Computed values

We ran r2SCAN on O1 S2 Y2 (No. 62) and found that its modulus of elasticity in shear is 37 GPa and its modulus of elasticity is 98 GPa.
When Gd1 Ge6 In11 Se1 Te35 (No. 1) is calculated with r²SCAN+rVV10, the modulus of elasticity in shear is 6 GPa and the modulus of elasticity is 16 GPa.
When K2SiO3 (potassium metasilicate) (No. 63) is calculated with r2SCAN, the modulus of elasticity in shear is 25 GPa and the modulus of elasticity is 64 GPa.
When Ag2Pd2O7 (Fd-3m) is calculated with PBEsol, the modulus of elasticity in shear is 74 GPa and the modulus of elasticity is 196 GPa.
We ran r2SCAN on Hf15 Mg16 N32 Pb1 (No. 115) and found that its modulus of elasticity in shear is 150 GPa and its modulus of elasticity is 361 GPa.
When Mg11Ni24SnO36 (Cmmm) is calculated with r²SCAN+U, the modulus of elasticity in shear is 109 GPa and the modulus of elasticity is 275 GPa.
When vulcanite CuTe (Pmmn) is calculated with r²SCAN+rVV10, the modulus of elasticity in shear is 16 GPa and the modulus of elasticity is 41 GPa.
We ran r2SCAN on Ca15Ge8SiO32 (P1) and found that its modulus of elasticity in shear is 46 GPa and its modulus of elasticity is 117 GPa.
We ran r²SCAN+rVV10 on Ag2 Ba3 Br2 O4 (No. 139) and found that its modulus of elasticity in shear is 36 GPa and its modulus of elasticity is 91 GPa.
We ran r2SCAN on Ge4 Ni5 Si1 (No. 14) and found that its modulus of elasticity in shear is 73 GPa and its modulus of elasticity is 188 GPa.
When Cu2 Ge1 S4 Sr1 (No. 152) is calculated with r2SCAN, the modulus of elasticity in shear is 33 GPa and the modulus of elasticity is 85 GPa.
When chalcopyrite zinc tin arsenide (No. 122) is calculated with r2SCAN, the modulus of elasticity in shear is 36 GPa and the modulus of elasticity is 90 GPa. Experiment gives it a Young's modulus of 97.7 GPa.
We ran r²SCAN+rVV10 on CuInSe2 (P2/m) and found that its modulus of elasticity in shear is 17 GPa and its modulus of elasticity is 45 GPa. Experimentally, CuInSe2 (I-42d) has a shear modulus of 21.81 GPa (polycrystal, 295 K, from pulse-echo speeds of sound). Experimentally, CuInSe2 (chalcopyrite, I-42d) has a Young's modulus of 68.8 GPa (ultrasound).
We ran r2SCAN on Ca9 In2 O12 (No. 1) and found that its modulus of elasticity in shear is 65 GPa and its modulus of elasticity is 158 GPa.
We ran r²SCAN+rVV10 on LiIn5Se8 (P-42m) and found that its modulus of elasticity in shear is 16 GPa and its modulus of elasticity is 41 GPa.
When RbSiF5 (P21/c) is calculated with r²SCAN+rVV10, the modulus of elasticity in shear is 16 GPa and the modulus of elasticity is 40 GPa.
We ran r2SCAN on Ba1 Bi4 Hf4 O18 Rb6 (No. 10) and found that its modulus of elasticity in shear is 30 GPa and its modulus of elasticity is 74 GPa.
We ran r2SCAN on Pt1 Sr1 (No. 225) and found that its modulus of elasticity in shear is 20 GPa and its modulus of elasticity is 52 GPa.
When YNiO3 (R-3) is calculated with r²SCAN+U, the modulus of elasticity in shear is 58 GPa and the modulus of elasticity is 157 GPa.
When Ge4 K3 Na1 O6 (No. 146) is calculated with r2SCAN, the modulus of elasticity in shear is 21 GPa and the modulus of elasticity is 52 GPa.
We ran r2SCAN on B4 Ga2 Mo2 Ta1 (No. 131) and found that its modulus of elasticity in shear is 164 GPa and its modulus of elasticity is 404 GPa.
When Ag4 Al3 Mg8 Te16 Zn1 (No. 6) is calculated with r2SCAN, the modulus of elasticity in shear is 11 GPa and the modulus of elasticity is 31 GPa.
We ran r2SCAN on B4 Ga3 O12 Tl1 (No. 148) and found that its modulus of elasticity in shear is 90 GPa and its modulus of elasticity is 234 GPa.
When B14 Ca6 O42 Ti1 Zr7 (No. 148) is calculated with r2SCAN, the modulus of elasticity in shear is 59 GPa and the modulus of elasticity is 153 GPa.